DFT results

Task: estimate the HSE06@PBE result for zinc-blende GaAs (F-43m).
Answer: computed direct band gap 0.773 eV
As measured, GaAs (F-43m) has a band gap of 1.4 eV (zincblende).

Q: What does GW (G0W0@PBEsol) give for CuBS2 (I-42d)?
A: The computed direct band gap is 2.410 eV.
When it is measured, the optical gap is 3.61 eV (at an unstated temperature, by diffuse reflectance, on a powder).

Q: What does LDA give for Zn3S2Se (I-4m2) (-1% biaxial strain in the (001) plane)?
A: The computed direct band gap is 1.679 eV.

Task: estimate the PBEsol0 result for In3AlO6 (R3).
Answer: computed direct band gap 4.114 eV

Task: estimate the GW (G0W0@PBE) result for Sn3MgO4 (Amm2).
Answer: computed direct band gap 2.765 eV

Task: estimate the HSE03 result for a free-standing 2D crystal of SnSe (remark: doubtful: the k-points may have missed a band edge, or a crossing of bands).
Answer: computed direct band gap 1.093 eV

Task: estimate the HSE06 result for SiGe (P-6m2).
Answer: computed direct band gap 1.074 eV

Q: What does r2SCAN give for HfSiO₄ (Fmmm) (-1.6% uniaxial strain along [010])?
A: The computed direct band gap is 4.871 eV.

Q: What does PBE+SOC give for B1 SrO?
A: The computed direct band gap is 3.373 eV.
Experimentally, SrO (Fm-3m) has a smallest direct gap of 5.79 eV (at X, at an unstated temperature, by optical measurements, on a single crystal).

Task: estimate the GW (G0W0@PBEsol) result for HfSSe (P3m1).
Answer: computed direct band gap 2.410 eV

Task: estimate the HSE06@PBE result for LaGa₅Al₂O₁₂ (R3).
Answer: computed direct band gap 4.402 eV

Task: estimate the GLLB-SC result for WMoSe₃Te (P3m1) (-2.25% uniaxial strain along [11-20]).
Answer: computed direct band gap 1.311 eV

Task: estimate the r2SCAN+rVV10 result for cubic SrTiO₃ (Pm-3m) (-1% uniaxial strain along [110]).
Answer: computed direct band gap 2.582 eV
As measured, unstrained SrTiO3 (perovskite, Pm-3m) has a smallest direct gap of 3.75 eV (ellipsometry).

Q: What does PBE give for Au₆CdZrSe₆ (R3) (at 4 GPa)?
A: The computed direct band gap is 0.344 eV.

Q: What does PBE give for InGaZnO₄ (R3m) (+1% biaxial strain in the (0001) plane)?
A: The computed direct band gap is 1.353 eV.
Experiment gives unstrained InGaZnO4 (R-3m) a band gap of 3.27 eV (powder, optical gap).

Task: estimate the PBEsol result for Si₂GeO₆ (C222) (+2.4% uniaxial strain along [100]).
Answer: computed direct band gap 4.675 eV

Q: What does HSE06@PBE give for WMoSe₄ (P-6m2) (+0.5% biaxial strain in the (0001) plane)?
A: The computed direct band gap is 1.911 eV.
In the lab, unstrained WMoSe4 (alloy, P63/mmc) shows a smallest direct gap of 1.56 eV (optical absorption at room temperature).

Q: What does HSE06@PBE give for ZrSSe (P3m1)?
A: The computed direct band gap is 2.278 eV.

Q: What does SCAN give for CuAlO₂ (P6₃/mmc) (on the lattice of CuGaO2)?
A: The computed direct band gap is 2.835 eV.

Task: estimate the HSE06 result for ScAl₃O₆ (Cm).
Answer: computed direct band gap 6.241 eV

Task: estimate the HSE06 result for HfZr₂TiO₈ (I-42m) (-3% biaxial strain in the (110) plane, other dimensions held).
Answer: computed direct band gap 5.325 eV

Task: estimate the SCAN result for CdHfO₃ (R3c).
Answer: computed direct band gap 2.991 eV

Task: estimate the HSE06@PBE result for a free-standing 2D crystal of GeSb₂Se₂Te₂.
Answer: computed direct band gap 1.013 eV

Q: What does PBEsol give for SnS₂ (Fd-3m)?
A: The computed direct band gap is 1.166 eV.
Experimentally, SnS2 (CdI2 type (C6), P-3m1) has a smallest direct gap of 2.88 eV (direct transition, optical absorption).